[r²SCAN] ScZrCN (P4/mmm, tetragonal): ΔH_f = -1.54 eV/atom
[vdW-DF3-opt2] Hf2Ta3Se2 (I4/mmm, tetragonal): ΔH_f = -0.64 eV/atom
[r2SCAN+rVV10] BaIn2Se (P4/mmm, tetragonal): ΔH_f = -1.10 eV/atom
[r2SCAN+rVV10] NaSn2Br5 (P21/m, monoclinic): ΔH_f = -1.03 eV/atom
[r2SCAN+rVV10] Na2PtAs2 (Cmcm): ΔH_f = -0.49 eV/atom
[r²SCAN] Cu3MgS8 (C2/m, monoclinic): ΔH_f = -0.38 eV/atom
[r²SCAN] KTiF5 (C2/c, monoclinic): ΔH_f = -3.56 eV/atom
[r2SCAN+rVV10] RbAgZnS2 (P21/c, monoclinic): ΔH_f = -0.86 eV/atom
[r²SCAN] TlBAs2 (I-42d, tetragonal): ΔH_f = 0.15 eV/atom
[r²SCAN] PbF2 (P-62c): ΔH_f = -2.55 eV/atom; vs measured: PbF2 (orthorhombic, Pnma): formation enthalpy -664 kJ/mol
[r²SCAN] MgRh4Al3 (P4/mmm, tetragonal): ΔH_f = -1.06 eV/atom
[r2SCAN+rVV10] NaAsTe2 (P21): ΔH_f = -0.41 eV/atom
[r²SCAN] MgPdBi (F-43m): ΔH_f = -0.50 eV/atom
[r2SCAN+rVV10] LaTh2B2C3 (P2/m, monoclinic): ΔH_f = -0.37 eV/atom
[GGA-PBEsol] CuSe (P4/nmm, tetragonal): ΔH_f = -0.09 eV/atom; vs measured: CuSe (P63/mmc): formation enthalpy -39.6 kJ/mol, or -0.205 eV per atom (at 298 K, by calorimetry)
[r²SCAN] Li2Tm2Zn15 (R-3m, rhombohedral): ΔH_f = -0.28 eV/atom
[r²SCAN] Sr(PF6)F (P21/c): ΔH_f = -3.33 eV/atom
[HSE] K3Na(SO4)2 (P-3m1): ΔH_f = -1.93 eV/atom
[GGA-PBEsol] SrZn2 (P6/mmm): ΔH_f = -0.20 eV/atom
[r2SCAN+rVV10] ZrNbTe2I2 (Imm2, orthorhombic): ΔH_f = -0.86 eV/atom
[r2SCAN+rVV10] Li2Sr2Y3As3 (I4/mmm, tetragonal), nonmagnetic calculation: ΔH_f = -0.99 eV/atom
[r²SCAN] Na2TmTl5 (P4/mmm, tetragonal): ΔH_f = -0.17 eV/atom
[r²SCAN] MoReSi4 (P4/mmm): ΔH_f = -0.33 eV/atom
[r2SCAN+D4] SbTeI (C2/m, monoclinic): ΔH_f = -0.26 eV/atom; vs measured: formation enthalpy -55.9 kJ/mol, or -0.193 eV per atom (at 298 K, by electromotive force measurements)